When AsN (#12) is calculated with LDA, the volume is 21.0 Å3/atom.
We ran r2SCAN on brookite TiO₂ (-0.8% uniaxial strain parallel to [001]) and found that its volume is 10.7 Å3/atom. Measurements on unstrained TiO2 (Pbca) find a volume of 10.72 Å³/atom (diffraction).